According to PW91, Tl2Ge2Cl3Br3 (space group P-4m2) has a computed smallest direct gap of 0.315 eV.
At the HSE06@PBE level, MgZn2O3 (space group P3m1) (-3% (10-10) biaxial strain) shows a computed smallest direct gap of 2.866 eV. When MgZn2O3 (alloy, P63mc) is measured, the band gap is 3.99 eV (film, optical transmission).
According to PBE+U, Eu2CoB10 (space group Pbam) has a volume of 10.4 Å³/atom.
According to GGA-PBEsol, PtAu (space group P-6m2) (+2.25% (0001) biaxial strain) has a lattice constant a of 2.846 Å, a lattice constant c of 4.661 Å, a density of 19.92 g/cm³, a mean distance to the nearest neighbour of 2.846 Å, a shortest distance from Au to its first shell of neighbours of 2.846 Å and a longest distance from Au to its first shell of neighbours of 2.851 Å.
At the r²SCAN+rVV10 level, Co2FeAl (space group Fm-3m) shows a net moment of 1.25 μB/atom. Experiment gives Co2FeAl (Fm-3m) a saturation moment per atom of 1.38 μB (at 4.2 or 5 K).
At the PET-OMat-S (machine-learned potential) level, antifluorite potassium hexachlororhenate (remark: not the ground state) shows a longitudinal speed of sound in a polycrystal of 2.452 km/s, a transverse speed of sound in a polycrystal of 1.322 km/s and an elastic Debye temperature of 144.1 K.
At the WC level, Pb2SiC (space group Cm) (remark: doubtful: it includes the strain energy of another functional's geometry) shows an energy of formation of 0.64 eV/atom.
According to PBEsol+D3(BJ), Ca3AuN (space group Pm-3m) has a density of states within about 0.2 eV of the Fermi level of 0.497 states/eV per atom.
At the PET-OMAD-S (machine-learned potential) level, MgPbZr2S6 (space group Pmm2) (-0.5% (100) biaxial strain) shows an energy relative to the unstrained cell of 0.412 meV/atom and a mean in-plane stress, positive in tension of -0.381 GPa.
According to r²SCAN, B6P (space group R-3m) (at 3 GPa) has a computed smallest direct gap of 2.754 eV.
According to GGA-PBE, In4AlGa3N7P (space group Pm) (ε_biax = +4.5% in the (001) plane, all other strains zero) has an energy relative to the unstrained cell of 47.97 meV/atom and a mean in-plane stress, positive in tension of 10.73 GPa.
At the PET-OMat-S (machine-learned potential) level, Ta2Nb2CN3 (space group P3m1) shows a bulk modulus of 321 GPa.